Simulation summary

## Ba2TiSnO6 in P4/mmm
DFT-LDA results
average volume per atom: 13 Å³ per atom

## ZrSi3C4 in P3m1
DFT-LDA results
remark: doubtful: it includes the strain energy of another functional's geometry
formation energy from the elements: -0.1 eV per atom

## ordered Si<sub>1.5</sub>Ge<sub>0.5</sub>C in P3m1
DFT (PBEsol) results
density of electronic states g(E) within roughly 0.4 eV on either side of the Fermi level: 0.173 states/eV per atom

## BaPbZr2O6 in I4mm
DFT (PBEsol) results
ρ<sub>calc</sub>: 7.128 g/cm^3
mean nearest-neighbor separation: 2.175 Å
lattice constant a: 5.875 Å
unit cell dimension c: 8.409 Å
mean distance d<sub>avg</sub> of the 5 nearest atoms from the Zr site: 2.071 Å

## ordered TiCoGe<sub>0.5</sub>Si<sub>0.5</sub> in Pmn2<sub>1</sub>
DFT-LDA results
density of electronic states g(E) within roughly 0.4 eV on either side of the Fermi level: 0.804 states/eV per atom

## cesium titanium fluoride (Cs<sub>3</sub>TiF<sub>7</sub>) in P4/mbm, (001) biaxial strain, ε = +2.4%
PET-MAD-S 1.6 (machine-learned potential) results
elastic strain energy: 2.333 meV atom⁻¹
mean biaxial stress (tension positive): 0.726 GPa

## Cs<sub>2</sub>WF<sub>4</sub>Cl<sub>2</sub> in P4/mmm
PET-MAD-S 1.6 (machine-learned potential) results
remark: doubtful: it relaxed to a cell whose proportions differ from the given one's by over 8%
average volume per atom: 23 Å³ per atom

## ordered WSe<sub>0.5</sub>Te<sub>1.5</sub> in C2/m
MACE-MPA-0 (machine-learned potential) results
remark: doubtful: it includes the strain energy of another functional's geometry
formation energy from the elements: -0.2 eV per atom

## scandium gallium aluminum oxide (ScGa<sub>2</sub>AlO<sub>6</sub>) in R3
SevenNet-0 (machine-learned potential) results
shear modulus (VRH average): 82.48 GPa
Young's modulus (Voigt–Reuss–Hill average): 217.1 GPa
elastic stiffness c11: 339.6 GPa
elastic stiffness c12: 161.9 GPa
elastic stiffness c13: 118.8 GPa
elastic stiffness c33: 300.5 GPa

## ordered Zr<sub>0.5</sub>Ti<sub>0.5</sub>PdSn in P-4m2, at p = 6 GPa
DFT (r2SCAN) results
computed bandgap: 0.6 eV

## ordered Ba<sub>0.5</sub>Sr<sub>0.5</sub>RuO<sub>3</sub> in P4/mmm
SevenNet-l3i5 (machine-learned potential) results
lowest zone-centre optic mode frequency (negative when imaginary): 74.99 cm^-1

## hcp Sn in P63/mmc
DFT (PBE) results
lowest zone-centre optic mode frequency (negative when imaginary): 16.75 cm^-1

## scandium aluminum gallium nitride (Sc<sub>2</sub>AlGa<sub>3</sub>N<sub>6</sub>) in P2/m
PET-OMat-S (machine-learned potential) results
lowest zone-centre optic mode frequency (negative when imaginary): 98.00 cm^-1

## CdSiN<sub>2</sub> in P-6m2
PBE+D3(BJ) results
average volume per atom: 14 Å³ per atom

## intermetallic NiMo<sub>2</sub> in P-3m1
EAM (force field) results
remark: doubtful: the cell is unstable against strain in DFT
shear modulus (VRH average): 33.17 GPa
Young's modulus (Voigt–Reuss–Hill average): 89.46 GPa
elastic stiffness c11: 156.1 GPa
elastic stiffness c12: 69.96 GPa
elastic stiffness c13: 60.63 GPa
elastic stiffness c33: 193.4 GPa

## vanadium niobium oxide (VNbO<sub>4</sub>) in P-42<sub>1</sub>m, AFM, alternating (100) planes
rSCAN results
maximum spin magnetic moment on a single atom: 1.563 μB

## GeSc<sub>2</sub>Te<sub>4</sub> in I-4m2
PET-MAD-S 1.6 (machine-learned potential) results
average volume per atom: 30 Å³ per atom

## yttrium indium gallium nitride (YInGa<sub>4</sub>N<sub>6</sub>) in Cm
GW (G₀W₀@PBEsol) results
computed bandgap: 2.1 eV

## SrZrFe4 in F-43m, at 4 GPa
DFT (r2SCAN) results
magnetic moment: 1.3 μB/atom

## rock-salt TiN in Fm-3m
DFT (r2SCAN) results
density of electronic states g(E) within roughly 0.2 eV on either side of the Fermi level: 0.396 states/eV per atom
mean Fermi speed: 7.466 10⁵ m/s

## intermetallic AuAgZn<sub>2</sub> in P4/mmm
DFT (PBEsol) results
average volume per atom: 15 Å³ per atom
experimental value: AuAgZn2 (Fm-3m): volume 15.60 Å³/atom (diffraction)

## WMoP2Cl2 in P-6m2
HSEsol results
computed bandgap: 0.0 eV

## SnGe3S2Se2 in Pm, +2.4% uniaxial strain along [010], other dimensions held
rev-vdW-DF2 results
mean nearest-neighbor separation: 2.517 Å
minimum distance from Ge to its nearest neighbors: 2.403 Å
longest Ge–neighbour distance in the first coordination sphere: 2.633 Å

## MgVAsO<sub>6</sub> in Cm, uniaxially strained by -0.75% along [001]
DFT (PBEsol) results
conduction-band effective mass: 2.92 m_e

## ordered InP<sub>0.2</sub>As<sub>0.8</sub> in Cm
DFT (PBEsol) results
formation energy from the elements: -0.2 eV per atom

## Au2Cl3 in R-3c
DFT-LDA results
remark: doubtful
average volume per atom: 21 Å³ per atom

## NbSiC<sub>2</sub> in R3m
vdW-DF results
density of electronic states g(E) within roughly 0.2 eV on either side of the Fermi level: 0.472 states/eV per atom
mean Fermi speed: 3.336 10⁵ m/s

## NaAsNF in R3m
HSE06@PBE results
computed lowest direct band-gap energy E<sub>dir</sub>: 2.886 eV

## WTeS<sub>6</sub> in P4/mmm
DFT (PBEsol) results
ρ<sub>calc</sub>: 3.650 g/cm^3
mean nearest-neighbor separation: 2.360 Å
lattice constant a: 4.822 Å
unit cell dimension c: 9.860 Å
mean distance d<sub>avg</sub> of the 6 nearest atoms from the Te site: 2.492 Å

## SrAlSiH in P3m1
DFT (PBEsol) results
elastic stiffness c33: 59.98 GPa
elastic stiffness c44: 44.34 GPa
ν<sub>H</sub>: 0.189
polycrystalline longitudinal elastic wave velocity v<sub>l</sub>: 5.896 km s⁻¹
transverse elastic wave velocity in the polycrystal: 3.651 km s⁻¹
Debye characteristic temperature from elastic data: 453.4 K

## intermetallic TiWAl<sub>2</sub> in Pmmm
TPSS results
average volume per atom: 15 Å³ per atom

## CrF2 in P21/c
DFT-LDA results
maximum spin magnetic moment on a single atom: 3.720 μB
experimental value: ordered moment 3.6 μB (for Cr, give or take 0.2, at 1.9 K, by neutron diffraction, on a powder)